Simulation summary

According to SevenNet-l3i5 (machine-learned potential), RhCaCl6 (No. 166) (remark: doubtful: it relaxed to a cell whose proportions differ from the given one's by over 8%; without LO-TO splitting) has a maximum zone-center phonon frequency (no LO-TO splitting) of 306 1/cm.
At the DFT-r2SCAN level, Cs2Nb2TeSSe4 (P1) (remark: without LO-TO splitting) shows a maximum zone-center phonon frequency (no LO-TO splitting) of 413 1/cm.
According to DFT-PBEsol, Fe2LiSi (No. 225) (remark: without LO-TO splitting) has a maximum zone-center phonon frequency (no LO-TO splitting) of 543 1/cm.
At the PET-OMat-S (machine-learned potential) level, AlRh3La2 (No. 166) (remark: without LO-TO splitting) shows a maximum zone-center phonon frequency (no LO-TO splitting) of 318 1/cm.
According to DFT-HSE06, SiO2 (No. 182) (remark: without LO-TO splitting) has a maximum zone-center phonon frequency (no LO-TO splitting) of 1270 1/cm. Experimentally, SiO2 (P42/mnm) has a highest zone-centre phonon of 966.2 cm⁻¹ (Raman).
According to PBEsol+D3(BJ), Sr2Ba2P2O (No. 139) (+2% (001) biaxial strain) (remark: without LO-TO splitting) has a maximum zone-center phonon frequency (no LO-TO splitting) of 332 1/cm.
At the DFT-HSE06 level, YAgMgCa (No. 216) (+2.4% [110] uniaxial strain) (remark: without LO-TO splitting) shows a maximum zone-center phonon frequency (no LO-TO splitting) of 224 1/cm.
According to DFT-PBEsol, ordered Ba0.25Ca0.75S (No. 65) (shear strain of +3% between the [001] and [100] directions) (remark: without LO-TO splitting) has a maximum zone-center phonon frequency (no LO-TO splitting) of 277 1/cm.